{"compound": "monoclinic Y₆Si₃Te₂S", "space_group": "C2/m, No. 12", "method": "optB88-vdW", "remark": "doubtful: it includes the strain energy of another functional's geometry", "ΔH_mix relative to Y₂SiTe (P4/mmm) and Y₂SiS (P4/mmm) [meV per atom]": 4.410}
{"compound": "3R β-CuCNS", "system": "uniaxial [112̄0] strain of +1%", "method": "r²SCAN", "energy relative to the unstrained structure [meV per atom]": 0.199, "uniaxial stress (tension positive) [GPa]": 0.373}
{"compound": "hexagonal La2O3", "space_group": "P-3m1", "method": "HSE06", "calculated bandgap energy [eV]": 5.24, "lab value": "band gap 5.7 eV"}
{"compound": "gamma-GaSe", "space_group": "R3m, No. 160", "system": "[112̄0], [11̄00] shear strain component = +4.5%", "method": "rVV10", "energy relative to the unstrained structure [meV per atom]": 5.159, "shear component of the stress tensor [GPa]": 1.432}
{"compound": "rhombohedral CaAu₂Si", "space_group": "R3̄m, No. 166", "method": "r²SCAN", "density [g cm⁻³]": 9.121, "average nearest-neighbor distance ⟨dNN⟩ [angstrom]": 2.728, "lattice parameter along the a axis [angstrom]": 4.322, "c lattice constant [angstrom]": 15.60, "average nearest-neighbor distance at the 6-coordinate Au site [angstrom]": 2.732}
{"compound": "rhombohedral Sb₂Se₂Te", "space_group": "R3m, No. 160", "system": "uniaxial [11̄00] strain of -1.2%", "method": "rVV10", "cell volume per atom [Å3/atom]": 29.9, "lab value": "unstrained Sb2Se2Te (R3m): volume 28.79 Å³/atom (diffraction)"}
{"compound": "Y2SiC2N6", "space_group": "C2/m", "method": "r²SCAN", "remark": "doubtful", "hole effective mass mh* harmonically averaged over directions [m_e]": 1.363}
{"compound": "trigonal TaTi₂SiC₄", "space_group": "P3m1, No. 156", "system": "uniaxial [0001] strain of -2.4%", "method": "PBEsol", "softest optical mode frequency at q = 0 (negative if unstable) [1/cm]": 80.30}
{"compound": "In2GaAsPSb", "space_group": "P1", "method": "HSE06", "cell volume per atom [Å3/atom]": 27.5}
{"compound": "monoclinic Ru₂CuAl₃", "space_group": "Pm, No. 6", "system": "keeping the Ag₂CuAl₃ lattice", "method": "LDA", "mean density of states in a window of roughly ±0.2 eV centred on EF [states/eV per atom]": 0.793}
{"compound": "MoAs2", "space_group": "C2/m", "method": "PET-MAD-S 1.6 (machine-learned potential)", "cell volume per atom [Å3/atom]": 17.2, "lab value": "MoAs2 (C2): volume 16.77 Å³/atom (diffraction)"}
{"compound": "monoclinic Ag₂Tl", "space_group": "Cm, No. 8", "method": "BEEF-vdW", "formation energy from the elements [eV atom⁻¹]": 0.12}